Computed values

Crystal, Symmetry, System, measured, Method, Remark, Result
MgB4, Pnma, "(001) plane strained biaxially by +3.6%, remaining dimensions unchanged", -, r2SCAN, -, "E_strain 25.99 meV atom⁻¹; average in-plane normal stress (+ tensile, − compressive) 12.40 GPa"
MgZnSe2, I-42d, -, -, SevenNet-0 (machine-learned potential), -, lowest zone-center optical phonon frequency (negative if imaginary) 76.52 cm⁻¹
chalcopyrite CdGeAs2, I-42d, -0.75% biaxial strain in the (110) plane, -, PET-OMat-S (machine-learned potential), -, "E_strain 0.879 meV atom⁻¹; average in-plane normal stress (+ tensile, − compressive) -0.727 GPa"
CsCl-type TiRu, -, -0.5% uniaxial deformation along [111], unstrained TiRu (Pm-3m): volume = 14.42 Å³/atom (diffraction), WC, -, V/N 14.3 Å^3/atom
Pb3SnCd2Se6, P-3m1, -, -, MACE-MPA-0 (machine-learned potential), -, G_H 16.38 GPa; Young's modulus (Voigt–Reuss–Hill average) 44.15 GPa; elastic stiffness c11 68.00 GPa; elastic stiffness c12 39.93 GPa; elastic stiffness c13 37.90 GPa; elastic stiffness c33 68.94 GPa
PtPd2Ni6, C2/m, -, -, MACE-MPA-0 (machine-learned potential), -, bulk modulus B_0 196 GPa
Nb4Te5S3, Cm, -, -, HSE06, doubtful: it includes the strain energy of another functional's geometry, ΔH_f -0.79 eV per atom
Ga6PAs5, C2, "+3% strain along [100], no Poisson relaxation", -, GLLB-SC, -, electron band mass 0.04 m_0
ScPb, Pnma, -, -, HSE06, -, calculated energy band gap 0.00 eV
Li2CaAsP, I4mm, same cell size and shape as Li2BaAsP, -, r2SCAN, -, average nearest-neighbor distance 2.679 Å; mean distance d_avg of the 16 nearest atoms from the Ca site 3.415 Å
Pb2Cd2BeSe5, Cm, -, -, PBEsol, -, ΔH_f -0.46 eV per atom
Ga4As3Bi, Amm2, Imm2-type ordering, -, PBEsol, -, density of states within about 0.4 eV of the Fermi energy 0.061 states/eV per atom; energy relative to the Amm2 ordering 0.000 meV atom⁻¹